HISS run on V5W2 (space group R-3m) finished: calculated band-gap energy = 0.00 eV
OFR2 run on lanthanum iron iridium silicide LaFeIrSi₂ (space group No. 5) finished: calculated band-gap energy = 0.00 eV
HSE06+D3(BJ) run on C₂₀H₈Cl₄N₂ (space group No. 14), external pressure of 1 GPa finished: calculated band-gap energy = 0.87 eV
DFT-r2SCAN run on magnesium scandium nitride MgSc₂N (space group No. 194) finished: calculated band-gap energy = 0.00 eV
DFT-HSE06 run on B2 TiNi (space group No. 221), external pressure of 8 GPa finished: calculated band-gap energy = 0.00 eV [expt.: TiNi (austenite, Pm-3m) at ambient pressure: band gap 0 eV (metallic, no gap)]
DFT-r2SCAN run on MgZnPbMnO6 (space group R3) finished: calculated band-gap energy = 1.60 eV
DFT-r2SCAN run on Fe2AlS2 (space group I4/mmm), on the lattice of Fe2TlS2 finished: calculated band-gap energy = 0.00 eV
vdW-DF run on SrHg2InBi (space group C2/m), +1% biaxial strain in the (010) plane finished: calculated band-gap energy = 0.00 eV
TPSSh run on sodium lithium zinc sulfide NaLiZnS₂ (space group No. 156) finished: calculated band-gap energy = 2.81 eV [expt.: NaLiZnS2 (alloy, P-3m1): band gap 3.41 eV (UV-Vis transmission)]
PBEsol+D3(BJ) run on BaAuSn intermetallic (space group No. 187) finished: calculated band-gap energy = 0.00 eV
HSE06+D3(BJ) run on C4H9PO4S (space group Pc), +1% uniaxial strain along [001] finished: calculated band-gap energy = 5.37 eV
DFT-HSE06 run on copper indium selenide (space group No. 166), +3% (0001) biaxial strain finished: calculated band-gap energy = 0.00 eV [expt.: unstrained CuInSe2 (I-42d): band gap 0.92 eV (powder, diffuse reflectance)]
DFT-HSE06 run on VReS₂Se₂ (space group No. 187), lattice parameters set to ZrVS₂Se₂ values finished: calculated band-gap energy = 0.00 eV
DFT-HSE06 run on RuFeCoGa intermetallic (space group No. 129) finished: calculated band-gap energy = 0.00 eV
AM05 run on nitronium nitrate (nitric anhydride) (space group No. 194), external pressure of 1 GPa finished: calculated band-gap energy = 1.11 eV
r2SCAN+D3(BJ) run on Sn2S3Se (space group P-1) finished: calculated band-gap energy = 1.43 eV
DFT-HSE06 run on Pb2NbTaO6 (space group P4/mmm), at 8 GPa finished: calculated band-gap energy = 0.00 eV
DFT-PBEsol run on V2CuSi (space group Ama2), on the lattice of V2CuGa finished: calculated band-gap energy = 0.00 eV
AM05 run on cesium copper fluoride CsCuF₆ (space group No. 148), +1.5% (101̄0) biaxial strain finished: calculated band-gap energy = 0.69 eV
DFT-PBEsol run on Lu₄CSe₃ (space group No. 65) finished: calculated band-gap energy = 0.00 eV
DFT-r2SCAN run on MoMnFeZn (space group F-43m) (remark: doubtful) finished: calculated band-gap energy = 0.00 eV
DFT-HSE06 run on Mn₄MgS₃Se₂ (space group No. 160), lattice parameters set to MgCd₄S₃Se₂ values finished: calculated band-gap energy = 1.65 eV
rMS-RPBEl run on Ag₂Al intermetallic (space group No. 65), +1% strain along [010], no Poisson relaxation finished: calculated band-gap energy = 0.00 eV
DFT-HSE06 run on NiCu₆ intermetallic (space group No. 12), uniaxial strain ∥ [010]: +0.75% finished: calculated band-gap energy = 0.00 eV
DFT-PBEsol run on zirconium indium bismuth arsenide Zr₁₂In₂BiAs (space group No. 202) finished: calculated band-gap energy = 0.00 eV
evGW0@r2SCAN run on GaB₅N₄P₂ (space group No. 187) finished: calculated band-gap energy = 1.49 eV
DFT-HSE06 run on BaHgIn intermetallic (space group No. 194) finished: calculated band-gap energy = 0.00 eV
GW (G0W0 from PBEsol) run on GeSi7 (space group Cm) finished: calculated band-gap energy = 0.99 eV
DFT-HSE06 run on cobalt platinum bromide CoPtBr₆ (space group No. 12), ↑↓↑↓ spin stacking of (010) planes finished: calculated band-gap energy = 2.30 eV
DFT (LDA) run on TiMo₅ intermetallic (space group No. 65) finished: calculated band-gap energy = 0.00 eV
DFT-PBEsol run on CoAu₃ intermetallic (space group No. 221), lattice parameters set to CoPt₃ values finished: calculated band-gap energy = 0.00 eV
DFT-PBEsol run on Si₆S₅ (space group No. 12) finished: calculated band-gap energy = 0.00 eV